DFT results

compound & symmetry & functional & result & experimental value \\
\hline
Rb$_2$Ge$_2$O$_5$ & R-3c & r²SCAN+rVV10 & magnetic moment per atom 0.00 μB/atom & - \\
CsPbF3 & R3c & r²SCAN & volume per atom 22.1 Å^3/atom & volume = 21.84 Å³/atom (diffraction) \\
W$_2$Mo intermetallic & P-3m1 & GGA-PBEsol & PBEsol (∂P/∂T)_V at 300 K 4.23 MPa/K; absolute value of the average CLTE at 300 K, calculated with PBEsol 4.6 ppm/K & - \\
lanthanum beryllium iodide LaBeI & P-3m1 & GGA-PBE & magnetic moment per atom 0.00 μB/atom & - \\
Lu(BF4)F2 & P-4 & r²SCAN & enthalpy of formation -3.66 eV per atom & - \\
Na2AgPb & F-43m & GGA-PBEsol & magnetic moment per atom 0.00 μB/atom & - \\
LaB$_2$N$_3$ & P-62m & r²SCAN & ε$_{elec}$ from r2SCAN 5.48 & - \\
SrAu2(SO4)4 & C2/c & r²SCAN, of the electrons alone, at long wavelengths & double refraction 0.403; refractive index n 1.741 & - \\